Formula, Symmetry, System, Functional, Remark, Result, experiment
β-H2CdO2, -, -, GW (G0W0@PBE), -, calculated min. direct gap 3.928 eV, -
K3ScI6, No. 225, -, SCAN, doubtful: it includes the strain energy of another functional's geometry, formation energy per atom -1.64 eV/atom, -
PbFe2ZrO6, No. 146, "+2% uniaxial strain along [0001], other dimensions held", PBE, -, magnetic moment per atom 0.00 Bohr magnetons per atom, -
Al2AsSb, No. 160, "+2% biaxial strain in the (11-20) plane, other dimensions held", PET-OMAD-S (machine-learned potential), without LO-TO splitting, ω_max(Γ) 330 1/cm, -
CsCl-type AuLi, Pm-3m, -, LDA, -, volume per atom 13.9 Å³/atom, -
brownmillerite Ca2MnAlO5, -, -, PBE+U, -, lattice parameter a 14.89 Å; length of lattice vector b 5.593 Å; c lattice constant 5.335 Å, "a = 14.953, b = 5.463, c = 5.231 Å (2 K, neutron powder diffraction, on the paper's own axes)"
GeSi5, Pmma, at 4.5 GPa, PBEsol, -, calculated band gap 0.41 eV, -
MoRu, No. 187, -, PBEsol, -, volume per atom 14.3 Å³/atom, -
NbWIr6, No. 187, "+2% uniaxial strain along [0001], other dimensions held", PBEsol, -, electronic density of states near the Fermi level (within about 0.2 eV) 0.473 states/eV per atom; energy difference ΔE with respect to the unstrained lattice 11.89 meV per atom; uniaxial tensile stress (negative in compression) 13.32 GPa, -
Rb4GaVF12, No. 164, -, PBEsol, doubtful, c lattice constant 10.19 Å, -
ZnMnSeS, No. 156, +0.8% biaxial strain in the (0001) plane, PBE, -, magnetic moment per atom 1.25 Bohr magnetons per atom, -
Ni2Cu3, No. 12, -, PET-MAD-S 1.6 (machine-learned potential), -, volume per atom 10.9 Å³/atom, -
Sn2N2S, P63/mmc, -, PET-OMAD-S (machine-learned potential), without LO-TO splitting, ω_max(Γ) 568 1/cm, -
In2Al3N5, R3m, +2% biaxial strain in the (0001) plane, PET-MAD-S 1.6+D3(BJ) (machine-learned potential), -, "energy difference ΔE with respect to the unstrained lattice 11.94 meV per atom; average in-plane normal stress (+ tensile, − compressive) 7.408 GPa", -
ScAlO3, Cm, -3.6% uniaxial strain along [001], PBEsol, -, hole effective mass (harmonic mean over directions) 2.574 m₀; energy difference ΔE with respect to the unstrained lattice 6.129 meV per atom; uniaxial tensile stress (negative in compression) -4.278 GPa, -
Al3As2Sb, No. 119, -2% biaxial strain in the (001) plane, B3LYP, -, calculated min. direct gap 2.494 eV, -
face-centered cubic elemental erbium, -, -1.6% uniaxial strain along [001], PBEsol, -, magnetic moment per atom 2.19 Bohr magnetons per atom, unstrained Er (phase not stated): saturation moment per atom = 9.1 μB (near 0 K)
TaSnSe4, No. 187, -, rev-vdW-DF2, -, volume per atom 24.1 Å³/atom, -
SnSi5C6, P3m1, -, PET-OMat-S (machine-learned potential), without LO-TO splitting, ω_max(Γ) 919 1/cm, -
BaSnS2, P21/c, -, PBE+D3, doubtful: it includes the strain energy of another functional's geometry, formation energy per atom -1.39 eV/atom, -
Ag2InSn, No. 156, +1.6% biaxial strain in the (0001) plane, PBEsol, doubtful, electronic density of states near the Fermi level (within about 0.2 eV) 0.372 states/eV per atom; energy difference ΔE with respect to the unstrained lattice 3.510 meV per atom, -
LiPbN, P42/mmc, -, PET-MAD-S 1.6 (machine-learned potential), without LO-TO splitting, ω_max(Γ) 730 1/cm, -
In2AlSb3, No. 44, -, r²SCAN, -, volume per atom 33.2 Å³/atom, -
B3NP2, No. 156, "+1.5% uniaxial strain along [11-20], other dimensions held", PBE, -, average nearest-neighbor distance ⟨dNN⟩ 1.778 Å; minimum distance from P to its nearest neighbors 1.884 Å; longest P bond length in the first coordination shell 1.977 Å, -
CuSn4, Ccce, -1.5% biaxial strain in the (010) plane, MACE-MPA-0 (machine-learned potential), -, "energy difference ΔE with respect to the unstrained lattice 2.723 meV per atom; average in-plane normal stress (+ tensile, − compressive) -1.198 GPa", -
Ga2AlAs2Bi, No. 119, -, PBE, doubtful, shear modulus (VRH average) 29.02 GPa; VRH Young's modulus 73.38 GPa; C11 93.99 GPa; C12 26.25 GPa; C13 36.67 GPa; C33 79.91 GPa, -
Na2Li3F5, No. 139, -, LDA (VWN), doubtful, hole effective mass (harmonic mean over directions) 3.286 m₀, -
Co3Ni4Cu, No. 99, +1% uniaxial strain along [100], EAM (force field), -, energy difference ΔE with respect to the unstrained lattice 0.664 meV per atom; uniaxial tensile stress (negative in compression) 1.883 GPa, -
NiCu, No. 65, -, PET-OMat-S (machine-learned potential), -, volume per atom 11.2 Å³/atom, -
BST 50/50, No. 123, -, r²SCAN, doubtful: it includes the strain energy of another functional's geometry, formation energy per atom -3.45 eV/atom, -
Mo4SeTe7, No. 156, -0.5% uniaxial strain along [1-100], rev-vdW-DF2, "doubtful: the k-points may have missed a band edge, or a crossing of bands", electron effective mass 0.85 m₀, -
Sb2AlP3, Cm, -, PBEsol, -, average distance from the Sb site to its 4 nearest neighbors 2.698 Å, -